DFT results

Compound	Space group	Case	experimental value	Theory	Remark	Theoretical band-gap energy [eV]
In2AlPAs2	Pm	-	-	HSE06@PBE	-	1.15
(11-20) InGaNAs surface	R3m	5.6 Å film	-	PBE	-	0.32
Mg2Ga3AlO8	R-3m	-	-	HSE06@PBE	-	5.24
GeSi3	C2/m	-	-	HSE06@PBE	-	1.10
Bi2Te3	R-3m	-	band gap 0.17 eV (rhombohedral tetradymite)	revPBE+D3(BJ)	-	0.29
Al2PAs	R3m	(11-20) surface, 3.9 Å film	-	vdW-DF-cx	-	2.14
(10-11) t-Te surface	-	17.9 Å film	bulk Te (P3121): band gap 0.33 eV (0 K)	HSE06	-	0.00
(11-20) GaAl3As4 surface	R3m	4.0 Å film	bulk Ga0.25Al0.75As (alloy, F-43m): band gap 2.0 eV (300 K, indirect, Schottky barrier photoresponse)	LDA	-	1.73
(11-20) MgSnN2 surface	R3m	10.1 Å film	bulk MgSnN2 (alloy, Fm-3m): band gap 2.3 eV	r2SCAN	-	0.48
SnBiSbTe4	R3m	-	-	LDA	doubtful: the gap is so narrow that the bands may be crossed or inverted	0.07
(010) HfSiO4 surface	Cmmm	13.0 Å film	bulk HfSiO4 (amorphous): band gap 6.0 eV	HSE06@PBE	-	3.52
(100) IrCoGeSi surface	P21	14.1 Å film	-	revPBE	-	0.00
CdMg5O6	R3	-	-	HSE06@PBE	-	3.87
BiSbTe3	R3m	free-standing 2D crystal, 3 layers	-	optB86b-vdW	-	0.34
(111) Ca2Si surface	Fm-3m	12.4 Å film	bulk Ca2Si (Pnma): band gap 0.9 eV (298 K)	PBEsol	-	0.67
galena (PbS)	-	(001) face, 17.7 Å film	bulk PbS (NaCl type, Fm-3m): band gap 0.42 eV	HSE06	-	1.49